Computed values

Formula; Symmetry; Functional; Remark; ΔHf [eV atom⁻¹]; lab value
tetragonal BaMgAl; I4/mmm, no. 139; r2SCAN+SOC; -; -0.16; -
BeZn4Se5; I-4; optB88-vdW; doubtful: it includes the strain energy of another functional's geometry; -0.74; -
rhombohedral Pb2Zn5S5Te2; R3m, no. 160; vdW-DF2; -; -0.65; -
tetragonal In2SnF4; I4/mmm, no. 139; vdW-DF2; -; -2.25; -
tetragonal Ru2GaAl; P4/mmm, no. 123; HSE06; doubtful: it includes the strain energy of another functional's geometry; -0.63; -
tetragonal BeCuAgGeS4; I-4, no. 82; PBEsol; -; -0.46; -
HfTiMoPd; P4mm; LDA; -; -0.46; -
Ag2CdGeSe2Te2; Fmm2; LDA; doubtful: it includes the strain energy of another functional's geometry; -0.12; -
CaReBr5Cl; P1; LDA; "not the ground state; doubtful: it includes the strain energy of another functional's geometry"; -1.23; -
orthorhombic KGaSe3; Cmc2_1, no. 36; HSE06; -; -0.61; -
monoclinic K2C4N4IBr; C2/m, no. 12; r2SCAN; -; 0.00; -
tetragonal MgHgZn2S4; I-42m, no. 121; WC; -; -0.81; -
LiAg; Fd-3m; TM; doubtful: it includes the strain energy of another functional's geometry; -0.07; -
monoclinic PbSnSSe; C2/m, no. 12; LDA; -; -0.49; -
cubic NaCdBi; F-43m, no. 216; r2SCAN+D3(BJ); -; -0.30; -
LaGa3Al; I4mm; PBEsol; -; -0.49; -
tetragonal Y2NiPtC; P4/mmm, no. 123; MACE-MPA-0 (machine-learned potential); -; -0.71; -
cubic ZrSiO4; F-43m, no. 216; r2SCAN; -; -3.25; ZrSiO4 (I41/amd): formation enthalpy -2035 kJ/mol (powder, 298 K, oxide melt solution calorimetry)
tetragonal AgBaOH; P4/nmm, no. 129; SevenNet-l3i5 (machine-learned potential); doubtful: it relaxed to a cell whose proportions differ from the given one's by over 8%; -1.04; -
tetragonal KLi2F3; I4/mmm, no. 139; r2SCAN; -; -3.08; -
orthorhombic CaLaNi2Si4; Amm2, no. 38; LDA; doubtful: it includes the strain energy of another functional's geometry; -0.77; -
orthorhombic Ta3Nb2W; Cmmm, no. 65; LDA; doubtful: it includes the strain energy of another functional's geometry; -0.02; -
trigonal BeCd5Se2Te4; P3m1, no. 156; PBEsol; -; -0.39; -
SnMoTe4; Pmmn; SCAN+rVV10; -; 0.02; -